HSEsol run on β-Zn2BaAs2 (space group #139) finished: theoretical minimum direct energy gap = 0.62 eV, ρ = 6.20 g/cm³
r2SCAN+rVV10 run on Cu2MnS2 (space group P-3m1) finished: theoretical minimum direct energy gap = 1.01 eV
r2SCANh run on rhombohedral CoTiHfH4 (space group #160) finished: net magnetization = 0.4 μB/atom
PBEsol run on cubic Ti3Sb finished: ρ = 6.45 g/cm³, density of states at the Fermi level = 1.75 per eV per atom
r2SCAN+D4 run on P3N3Br10 (space group Cm) finished: average volume per atom = 31 A^3/atom
r²SCAN run on tetragonal AuNaCO3 (space group #140) finished: ρ = 2.82 g/cm³, cohesive energy of the solid = 4.70 eV atom⁻¹
r2SCAN+rVV10 run on orthorhombic PtK2P2 (space group #63) finished: average volume per atom = 26 A^3/atom
r²SCAN run on triclinic K2Ba4Nb2O11 (space group #1) finished: ΔE_f = -2.7 eV atom⁻¹
r2SCAN+U run on LiV2Br6 (space group P312) finished: net magnetization = 0.6 μB/atom
r²SCAN run on tetragonal AuTm5N3 (space group #123) finished: ρ = 11.75 g/cm³, signed distance to the hull of all other phases (positive above) = 104 meV per atom, density of states at the Fermi level = 0.39 per eV per atom
r²SCAN run on GdO(OH) (space group Pmn21) finished: average volume per atom = 11 A^3/atom
r²SCAN run on orthorhombic InRu2Gd2 (space group #71) finished: ΔE_f = -0.4 eV atom⁻¹
r2SCAN+rVV10 run on Cs3PaSe4 (space group Pnma), no spin finished: ρ = 4.62 g/cm³, cohesive energy of the solid = 3.94 eV atom⁻¹
HSE06 run on kesterite-type ZnCu2SiSe4 finished: theoretical minimum direct energy gap = 1.98 eV [experiment: ZnCu2SiSe4 (wurtz-stannite, Pmn21): smallest direct gap = 2.35 eV (300 K)]
PBE run on orthorhombic Ta5B6 (space group #65) finished: net magnetization = 0.0 μB/atom
HSE06 run on orthorhombic RbTe (space group #55) finished: theoretical band gap = 1.6 eV
PBEsol run on hexagonal Ti5Sb3 (space group #193) finished: average volume per atom = 18 A^3/atom [experiment: Ti5Sb3 (Pnma): volume = 19.00 Å³/atom (diffraction)]
r²SCAN run on rhombohedral Lu2CaO4 (space group #166) finished: ρ = 8.23 g/cm³, signed distance to the hull of all other phases (positive above) = 63 meV per atom, cohesive energy of the solid = 6.77 eV atom⁻¹ [experiment: Lu2CaO4 (CaFe2O4 type, Pnma): density = 8.09 g/cm³ (single crystal, X-ray diffraction)]
PBE run on tetragonal CdHgF4 (space group #141) finished: average volume per atom = 14 A^3/atom
r²SCAN run on Fe2Ni3Pd3 (space group R-3m) finished: theoretical band gap = 0.0 eV
r2SCAN+rVV10 run on orthorhombic SnS (space group #40) finished: theoretical minimum direct energy gap = 1.14 eV [experiment: SnS (orthorhombic layered, Pnma): smallest direct gap = 1.33 eV (single crystal, 300 K, spectroscopic ellipsometry)]
PBE run on Co6NiRh (space group P-6m2) finished: average volume per atom = 11 A^3/atom
r²SCAN run on YCo3Ni2 (space group P6/mmm) finished: ρ = 7.78 g/cm³, signed distance to the hull of all other phases (positive above) = 47 meV per atom, cohesive energy of the solid = 4.75 eV atom⁻¹, density of states at the Fermi level = 0.91 per eV per atom
r2SCAN+rVV10 run on hexagonal NbKS2 (space group #194) finished: average volume per atom = 20 A^3/atom [experiment: volume = 19.65 Å³/atom (diffraction)]
r2SCAN+U run on tetragonal MnNiAc2O6 (space group #87) finished: signed distance to the hull of all other phases (positive above) = -48 meV per atom
r²SCAN run on tetragonal TaO5As (space group #85) finished: net magnetization = 0.0 μB/atom
r²SCAN run on monoclinic Tl2C2O5 (space group #5) finished: average volume per atom = 18 A^3/atom
r2SCAN+U run on tetragonal Cr2Sr2CsF11 (space group #139) finished: ΔE_f = -3.5 eV atom⁻¹
r²SCAN run on Ca2RhN2 (space group I4/mmm) finished: net magnetization = 0.0 μB/atom
r2SCAN+U run on tetragonal MnNaCs2F6 (space group #139) finished: ΔE_f = -3.0 eV atom⁻¹
r2SCAN+rVV10 run on cubic Na5Cs4Sb3 (space group #215) finished: ΔE_f = -0.4 eV atom⁻¹
r²SCAN run on MnNi2Be2 (space group P4/mmm) finished: ΔE_f = -0.3 eV atom⁻¹